DFT results

1. InGa2Al3Sb6 (P3m1), at 1 GPa: HSEsol calculated bandgap energy 0.85 eV
2. Mg2Au3Sb (P-3m1), on the lattice of Mg2Ir3Sb: HSE06 hybrid DFT calculated bandgap energy 0.00 eV
3. Ca2Co4B4ON (Cmmm): DFT-LDA calculated bandgap energy 0.00 eV
4. luzonite-type In0.75Ga0.25As (P-43m): LC-ωPBE calculated bandgap energy 4.65 eV; vs measured: In0.75Ga0.25As (alloy, F-43m): band gap = 0.57 eV (13 K, photoluminescence)
5. SnPtS3Se (Cm): rVV10 calculated bandgap energy 0.36 eV
6. W2CrSe4Te2 (P3m1): GW (G₀W₀@HSE06) (remark: not the ground state; doubtful: the differences between the cells may be largely numerical noise or rounding) calculated bandgap energy 0.83 eV
7. RbKTe (P4/nmm): HSE06 hybrid DFT calculated bandgap energy 2.62 eV
8. Ba2Ir2Zn (Immm): HSE03 calculated bandgap energy 0.00 eV
9. KNa2CdH5 (Immm), on the lattice of KNa2MgH5: HSE06 hybrid DFT calculated bandgap energy 1.91 eV
10. Sr3Ti2ZrO9 (P-3m1), +2.4% biaxial strain in the (0001) plane, other dimensions held: r2SCAN meta-GGA calculated bandgap energy 2.44 eV
11. CoNi5 (P4/mmm), -0.8% uniaxial strain along [110]: HSE03 calculated bandgap energy 0.00 eV
12. ordered Mg0.25Cd0.5Zn0.25O (Cm): SCAN calculated bandgap energy 0.79 eV
13. Au2Al2SSe3 (C2): rSCAN calculated bandgap energy 2.21 eV
14. Sr3Ca3GeO8 (C2/m), +3% biaxial strain in the (001) plane, other dimensions held: HSE06 hybrid DFT calculated bandgap energy 3.38 eV
15. Be2Hg4TeSe5 (Cm): M06-HF calculated bandgap energy 5.85 eV
16. HfW3C2As2 (P3m1): HSE06 hybrid DFT calculated bandgap energy 0.00 eV